{"compound": "hcp Cd", "space_group": "P63/mmc", "system": "at 4 GPa", "method": "PBEsol", "density of states within about 0.2 eV of the Fermi level [states/eV per atom]": 0.204, "mean Fermi velocity [10⁵ m/s]": 13.98}
{"compound": "Fe4PtNi3", "space_group": "P4/mmm", "system": "+2.25% shear strain between [001] and [110]", "method": "PBEsol", "mean distance to the nearest neighbour [Å]": 2.477, "shortest distance from Ni to its first shell of neighbours [Å]": 2.461, "longest distance from Ni to its first shell of neighbours [Å]": 2.609}
{"compound": "NaSnN", "space_group": "P63mc", "method": "PET-MAD-S 1.6 (machine-learned potential)", "bulk modulus [GPa]": 53}
{"compound": "Na3LiZn2S4", "space_group": "Imm2", "system": "+2.4% uniaxial strain along [100]", "method": "MACE-MPA-0 (machine-learned potential)", "volume [Å³/atom]": 21}
{"compound": "Na3AuO3", "space_group": "P42/mnm", "method": "PBEsol", "calculated band gap [eV]": 2.0}
{"compound": "Pb5S4Se", "space_group": "C2/m", "method": "PBE", "formation energy [eV/atom]": -0.5}
{"compound": "B2NSb", "space_group": "P3m1", "method": "PBE", "density of states within about 0.4 eV of the Fermi level [states/eV per atom]": 0.233}
{"compound": "TaMoTe4", "system": "sheet", "method": "PBEsol", "work function [eV]": 5.0}
{"compound": "ordered Sn0.1Si0.4Ge0.5", "space_group": "I-4", "system": "+1.6% uniaxial strain along [001]", "method": "HSE06@PBE", "calculated band gap [eV]": 1.0}
{"compound": "HPbOCl", "space_group": "Pnma", "experimental value": "volume = 17.33 Å³/atom (diffraction)", "method": "rev-vdW-DF2", "volume [Å³/atom]": 17}
{"compound": "VHfCN", "space_group": "P4/mmm", "system": "+2% biaxial strain in the (001) plane", "method": "PBE", "density of states within about 0.2 eV of the Fermi level [states/eV per atom]": 0.738, "mean Fermi velocity [10⁵ m/s]": 3.667, "mean in-plane stress, positive in tension [GPa]": 9.810}
{"compound": "Sr2MnFeO6", "space_group": "Fm-3m", "system": "at 7.5 GPa", "method": "PBEsol", "density of states within about 0.2 eV of the Fermi level [states/eV per atom]": 0.328, "spin polarisation near the Fermi level [%]": 37.71, "largest spin moment on one atom [μB]": 2.841}